## MgPb₂Zn₂S₅ in R3m
PET-OMat-S (machine-learned potential) results
ΔE_f: -0.65 eV atom⁻¹

## PdCoO₂ delafossite, +2.4% biaxial strain in the (0001) plane
PET-MAD-S 1.6 (machine-learned potential) results
remark: without LO-TO splitting
highest Γ-point phonon frequency: 693 cm⁻¹
observed: unstrained PdCoO2 (delafossite, R-3m): highest zone-centre phonon = 730 cm⁻¹ (single crystal)

## SrZn₂Al₂ in P4/mmm
WC results
ΔE_f: -0.27 eV atom⁻¹

## LuMo₅ in P4/mmm, +1% uniaxial strain along [100]
optB88-vdW results
atomic volume: 17.2 Å^3/atom

## Mg₃Ti₂ in R3̄m, on the lattice of Mg3Hf2
DFT-r2SCAN results
minimum optical phonon frequency ω_min at the Γ point (imaginary modes negative): 63.78 cm⁻¹

## KBaSc₂O₆ in P4/mmm
MACE-MPA-0 (machine-learned potential) results
atomic volume: 15.0 Å^3/atom

## GeS₂ (germanium disulphide) in I4̄2d, +1.5% biaxial strain in the (001) plane
HISS results
minimum optical phonon frequency ω_min at the Γ point (imaginary modes negative): 101.7 cm⁻¹

## CdAsP in I2₁2₁2₁
DFT-HSE06 results
atomic volume: 23.9 Å^3/atom

## Ga₂AlP₂As in Cm
GFN1-xTB (tight binding) results
elastic Debye temperature θ_D: 355.9 K

## In₄PAs₂Sb in P4̄m2
PET-OMAD-S (machine-learned potential) results
G_VRH: 23.15 GPa
E_Hill: 60.48 GPa
C11: 87.32 GPa
C12: 25.78 GPa
C13: 42.96 GPa
C33: 70.80 GPa

## CaTlSbBr2F4 in C2
PET-MAD-S 1.6 (machine-learned potential) results
atomic volume: 24.6 Å^3/atom

## FrRbK2OI2 in I4mm
PET-MAD-S 1.6 (machine-learned potential) results
C44: 4.47 GPa
Hill-averaged Poisson ratio: 0.259

## titanium(IV) oxide-II in Pbcn, +2.4% uniaxial strain along [010], other dimensions held
DFT-PBEsol results
strain energy: 5.348 meV/atom
longitudinal stress in uniaxial tension (+) or compression (−): 6.804 GPa

## Hg₂Zn₃S₄Se in I4̄m2
DFT-PBEsol results
κ_ph(300 K) perpendicular to the c axis: 1.454 W/mK

## AgCN in P6mm
mTASK results
hole eff. mass (directional harmonic avg.): 1.496 mₑ

## Zr₄NiSn in I422
HSEsol results
electronic density of states near the Fermi level (within about 0.2 eV): 0.899 states/eV per atom